First-principles data

We ran hybrid DFT (HSE06) on YNiGe [P63/mmc] and found that its density of states within about 0.2 eV of the Fermi level is 0.624 states/eV per atom. When CV2 [P-3m1] (+1.2% uniaxial strain along [11-20]) is calculated with hybrid DFT (HSE06), the volume is 10.4 Å³/atom. In the lab, unstrained CV2 (Pbcn) shows a volume of 10.99 Å³/atom (diffraction). We ran PET-OMAD-S (machine-learned potential) on Li2LuBiTe4 [P2/m] and found that its energy of formation is -0.79 eV/atom. We ran DFT (r2SCAN) on CoPt5 [P4/mmm] and found that its net moment is 0.62 μB/atom. When Rb2SiH6 [Fm-3m] is calculated with DFT (PBEsol), the volume is 14.2 Å³/atom. When SrScPd2Al [I-4m2] is calculated with MACE-MPA-0 (machine-learned potential), the bulk modulus is 58 GPa. When La3RuZn2 [P4/mmm] (ε_biax = -2.4% in the (001) plane, all other strains zero) is calculated with hybrid DFT (HSE06), the lowest optical phonon at the zone centre (negative if imaginary) is 55.38 cm⁻¹. We ran MS-B86bl on WAs2 [C2/m] (+0.5% biaxial strain in the (001) plane) and found that its computed band gap is 0.00 eV. We ran optB86b-vdW on zinc germanate (Zn2GeO4) [Pbam] (lattice parameters set to Zn2SiO4 values) and found that its computed band gap is 2.11 eV. As measured, unstrained Zn2GeO4 (R-3) has a band gap of 4.68 eV. We ran MS2 on TiMo2Mn [F-43m] and found that its density of states within about 0.2 eV of the Fermi level is 0.854 states/eV per atom and its mean Fermi velocity is 3.701 10⁵ m/s. When AgHfNbO5 [C2/c] (lattice parameters set to AgHfVO5 values) is calculated with hybrid DFT (HSE06), the computed smallest direct gap is 3.818 eV. We ran DFT (r2SCAN) on AgCu2I4 [P-42m] (+2.4% biaxial strain parallel to (001)) and found that its lattice constant a is 6.130 Å, its lattice constant c is 6.140 Å, its density is 5.344 g/cm³, its mean distance to the nearest neighbour is 2.633 Å, its shortest distance from Ag to its first shell of neighbours is 2.795 Å and its longest distance from Ag to its first shell of neighbours is 2.795 Å. We ran DFT (PBEsol) on In4AlGaAs4Sb2 [P1] (remark: doubtful: it relaxed to a cell whose proportions differ from the given one's by over 8%) and found that its shear modulus (Hill average) is 27.26 GPa, its Young's modulus (Hill average) is 70.03 GPa, its highest zone-centre vibration of the computed cell is 332.2 cm⁻¹, its energy of mixing from In2AlAs2Sb and In2GaAs2Sb in the Cm structure is 0.399 meV/atom, its Poisson's ratio (Hill average) is 0.285 and its Vickers hardness (empirical estimate) is 4.116 GPa. When RbScGeBr3Cl3 [P1] is calculated with DFT (r2SCAN), the volume is 33.8 Å³/atom. When Sc3HfAl2C2 [P3m1] is calculated with DFT (PBEsol), the energy of formation is -0.54 eV/atom. We ran rVV10 on NiRuAl2 [I-4m2] and found that its density of states within about 0.2 eV of the Fermi level is 1.044 states/eV per atom and its mean Fermi velocity is 2.210 10⁵ m/s. When Hf2TiNbN [P4/mmm] is calculated with DFT (r2SCAN), the resistivity times mean free path, ρλ (in the basal plane) is 11.84 10⁻¹⁶ Ω m², the resistivity times mean free path, ρλ (along c) is 13.02 10⁻¹⁶ Ω m², the Poisson's ratio (Hill average) is 0.269, the longitudinal speed of sound in a polycrystal is 5.382 km/s, the transverse speed of sound in a polycrystal is 3.024 km/s and the elastic Debye temperature is 393.5 K. We ran r2SCAN+D3(BJ)+SOC on In3Ga2P2As3 [C2] and found that its hole mass (harmonic mean over directions) is 0.128 m_e. When K2MgGeSe4 [I-42m] is calculated with MS-B86bl, the energy of formation is -0.98 eV/atom. We ran PET-MAD-S 1.6 (machine-learned potential) on GaAlBNAs2 [Cm] and found that its shear modulus (Hill average) is 60.09 GPa, its Young's modulus (Hill average) is 148.3 GPa, its highest zone-centre vibration of the computed cell is 887.5 cm⁻¹, its Poisson's ratio (Hill average) is 0.234, its longitudinal speed of sound in a polycrystal is 6.033 km/s and its transverse speed of sound in a polycrystal is 3.555 km/s. We ran DFT (PBEsol) on LaPtAuIn [R3m] and found that its bulk modulus is 89 GPa. We ran DFT (PBEsol) on Sn3P4 [P-43m] and found that its bulk modulus is 43 GPa. We ran vdW-DF-cx on In2AlAs2Sb [I-4m2] (remark: doubtful: it includes the strain energy of another functional's geometry) and found that its energy of formation is -0.18 eV/atom. When Sr2AgSi [Amm2] is calculated with DFT (r2SCAN), the density is 4.275 g/cm³, the mean distance to the nearest neighbour is 2.886 Å, the lattice constant a is 4.618 Å, the lattice constant b is 4.820 Å, the lattice constant c is 10.86 Å and the mean distance from the Ag site to its 2 nearest neighbours is 2.567 Å.